Computed values

* Pd5Te in Cmmm, neutral Te vacancy, 36-atom cell, Pd-rich: PBEsol formation energy E$_{f}$ 1.5 eV
* (100)-oriented Y$_{4}$AsTe$_{3}$ surface in I4/mmm, tetragonal, 12.0 Å film: r2SCAN near-Fermi-level density of states (DOS, window half-width ≈ 0.2 eV) 0.510 states/eV per atom
* (11-20)-oriented ordered ScTe$_{0.5}$Se$_{0.5}$ surface in P-6m2, hexagonal, 5.8 Å film: HISS (remark: doubtful: it includes the strain energy of another functional's geometry) surface energy 0.8 J/m^2
* (0001)-oriented AlCu$_{2}$Ni$_{3}$ surface in P-3m1, trigonal, 12.3 Å film: r2SCAN+rVV10 near-Fermi-level density of states (DOS, window half-width ≈ 0.2 eV) 0.870 states/eV per atom
* (001)-oriented Ag$_{4}$Zr surface in Immm, orthorhombic, 21.8 Å film: vdW-DF-cx WF 3.4 eV
* ordered In$_{0.5}$Al$_{0.25}$Ga$_{0.25}$S$_{0.25}$Se$_{0.75}$ in Pm, monoclinic: rev-vdW-DF2 heat of formation -0.6 eV/atom
* (0001)-oriented Al$_{4}$Co$_{2}$Ir surface in R-3m, rhombohedral, 6.5 Å film: rev-vdW-DF2 (remark: doubtful: it includes the strain energy of another functional's geometry) surface energy 2.0 J/m^2
* (010)-oriented ordered Ga$_{0.5}$Al$_{0.5}$BP$_{2}$ surface in Cm, monoclinic, 7.0 Å film: BEEF-vdW conduction band minimum below the vacuum level 4.9 eV
* ordered Cd$_{0.25}$Mg$_{0.75}$Te in Pmm2, orthorhombic: RS-DDH theoretical energy gap 2.9 eV; vs experimental value: Cd0.25Mg0.75Te (alloy, F-43m): band gap 2.8 eV (film)
* GaAl3As2Sb2 in R3m, Si substituting for As (next to 4 Al), 1 in 8: r2SCAN theoretical energy gap between occupied and unoccupied states 0.000 eV
* Ca$_{2}$GeP$_{2}$ in Cmc2$_{1}$, orthorhombic, neutral phosphorus self-interstitial (P$_{i}$), 30-atom cell, from the pure elements: HSE06 (remark: doubtful: it includes the strain energy of another functional's geometry) formation energy E$_{f}$ 1.4 eV
* VMoS$_{2}$Se$_{2}$ in Pm, monoclinic, neutral selenium monovacancy (v$_{Se}$) (site 3 of 4), 24-atom cell, from the pure elements: r2SCAN+D3(BJ) formation energy E$_{f}$ 2.2 eV
* (110)-oriented Ni$_{2}$CoV$_{3}$ surface in P4/mmm, tetragonal, 8.9 Å film: HSE06 near-Fermi-level density of states (DOS, window half-width ≈ 0.2 eV) 0.721 states/eV per atom
* (0001)-oriented Sn$_{4}$Ni$_{2}$Pd surface in R-3m, rhombohedral, 8.9 Å film: PBEsol+DMFT largest persistent d-electron local moment in the paramagnet 0.049 Bohr magnetons, maximum instantaneous local moment of a d shell 0.977 Bohr magnetons, quasiparticle mass renormalization 1.111
* CdHgTe2 in P3m1: HSE06 theoretical widest DOS gap near the Fermi level E$_{F}$ 0.552 eV, theoretical energy gap between occupied and unoccupied states 0.552 eV
* (100)-oriented IrBa$_{3}$O$_{7}$ surface in P4/mbm, tetragonal, 11.6 Å film: PBEsol WF 4.6 eV
* RbCl3 in P-1, (100) surface, 16.5 Å film: HSE06 conduction band minimum below the vacuum level 3.9 eV
* ZnCd$_{2}$S$_{2}$Te in Imm2, orthorhombic: PBEsol (remark: doubtful) reciprocal of the direction-averaged inverse hole effective mass 0.192 m_0
* (100)-oriented Mn$_{2}$MoB$_{4}$ surface in Immm, orthorhombic, 4.5 Å film: LDA theoretical energy gap 0.0 eV
* AuCu2Sn4, (0001) film, about 9 Å thick (on the ordered crystal's own axes), with Bi for the outermost Sn: HSEsol WF 4.4 eV
* Pt$_{3}$SnSe$_{8}$ in P-3m1, trigonal, neutral platinum-on-selenium antisite (PtSe) (site 1 of 4), 36-atom cell: r2SCAN+D3(BJ) average displacement of first-nearest-neighbor atoms away from the defect site -0.089 angstrom, maximum host-atom displacement 0.238 angstrom
* Zn$_{2}$AgPt$_{3}$ in P4/mmm, tetragonal: r2SCAN unit-cell edge length a 2.854 angstrom, c 10.96 angstrom
* (010)-oriented TiMn$_{2}$S$_{4}$ surface in C2/m, monoclinic, 8.2 Å film: r2SCAN (remark: doubtful) surface energy 0.5 J/m^2
* Ru$_{3}$MoSi$_{2}$ in P4/mmm, tetragonal, cobalt incorporated on the ruthenium sublattice (CoRu) (13-fold site), 1 in 12: GAM near-Fermi-level density of states (DOS, window half-width ≈ 0.4 eV) 0.467 states/eV per atom